Simulation summary

Compound; Space group; System; Theory; Remark; Theoretical band gap [eV]; observed
3R-silver aluminum oxide; -; applied [0001]–[11-20] shear of +4.5%; HSE06; -; 2.79; unstrained AgAlO2 (R-3m): optical gap = 3.6 eV (powder, diffuse reflectance)
NiCu; P-6m2; -; vdW-DF2; -; 0.00; -
HfVN2; P-6; on the lattice of NbVN2; PBEsol; -; 0.00; -
Hg4SSeTe2; P-42m, tetragonal; in the Cd4SSeTe2 lattice; HSE06; -; 0.00; -
Ga4AsBi3; P-43m, cubic; -; HISS; -; 0.00; -
fcc elemental silver; -; ε_[110] = +2%, uniaxial; TPSS; -; 0.00; unstrained Ag (Fm-3m): band gap = 0 eV (a metal, no gap)
TiZn2 intermetallic; P-62m, hexagonal; in the ScZn2 lattice; HSE06; -; 0.00; -
Cr2Rh intermetallic; Fd-3m, cubic; -; rev-vdW-DF2; -; 0.00; -
AgGaBr2I2; P1, triclinic; -; DD-RSH-CAM; -; 4.99; -
RhAu3 intermetallic; Pm-3m, cubic; -; PBEsol; -; 0.00; -
Sr2BaAl intermetallic; P4mm, tetragonal; -; MS1; -; 0.00; -
beryllium zinc telluride BeZn2Te3; Cc, monoclinic; -; HISS; -; 3.11; -
In3GaSb4; Pmm2; -; r2SCAN+D4; doubtful: the gap is so narrow that the bands may be crossed or inverted; 0.09; -
BaScHg2Al2 intermetallic; P-3m1, trigonal; -; HSE06; -; 0.00; -
Al6P5As; C222, orthorhombic; pressure: 3 GPa; DD-RSH-CAM; -; 2.18; -
hafnium iridium silicide HfIr2Si2; I4/mmm, tetragonal; -; HSE06; -; 0.00; -
MoP2; C2/m; +3% biaxial strain in the (001) plane; HSE06; -; 0.00; unstrained MoP2 (orthorhombic Cmc21): band gap = 0 eV (metallic, no gap)
Mg4RhCu intermetallic; I422, tetragonal; applied [110]–[001] shear of +2.25%; r2SCAN; -; 0.00; -
strontium calcium cadmium selenide SrCa4CdSe6; C2/m, monoclinic; -3.6% (010) biaxial strain, out-of-plane dimension fixed; r2SCAN; -; 2.47; -
cadmium nitride CdN6; C2, monoclinic; ε_[100] = -2.4%, uniaxial; DD-r2SCANH; -; 4.75; -
ordered BeS0.5Se0.5; I-42d, tetragonal; +1.6% [100] uniaxial strain, lateral dimensions fixed; PBEsol; -; 2.58; -
potassium magnesium antimonide KMgSb; P4/nmm, tetragonal; -; evGW0@r2SCAN; -; 2.38; -
Cd5Hg2S6Se; Imm2; -2% uniaxial strain along [100]; HSE06; -; 1.12; -
Ni5Pb intermetallic; Cmmm, orthorhombic; -; PBEsol+DMFT; -; 0.00; -